Computed values

Within HSE06, BeAuScS3 [P-3m1, trigonal] is found to have a calculated band gap of 1.9 eV.

LuScS3 [Pmmn, orthorhombic] was studied in HSE06, where its calculated band gap equals 2.2 eV.

Within HSE06, CsSb(OH)4 [C2] is found to have a calculated band gap of 4.2 eV.

Within HSE06, Na2CeSe3 [Cmmm, orthorhombic] is found to have a calculated band gap of 1.5 eV.

Within HSE06, Ge2Te3Br4 [P-3m1, trigonal] is found to have a calculated band gap of 0.8 eV.

Within HSE06, K2TiH6 [P-62m, hexagonal] is found to have a calculated band gap of 4.1 eV.

Within HSE06, AgIrO2 [R-3m] is found to have a calculated band gap of 1.6 eV.

Pb2PoSe [Fd-3m, cubic] was studied in HSE06, where its calculated band gap equals 0.6 eV.

Within HSE06, Tl2SnAs2Se6 [P-3] is found to have a calculated band gap of 1.1 eV. In experiments on it, the band gap is 1.08 eV (powder, diffuse reflectance).

ordered ReSe1.5S0.5 [Imm2, orthorhombic] was studied in HSE06, where its calculated band gap equals 1.0 eV.

TaSiAs [P4/nmm, tetragonal] was studied in HSE06, where its calculated band gap equals 0.0 eV.

KGe3TaO9 [P-6c2] was studied in r²SCAN, where its calculated band gap equals 4.4 eV.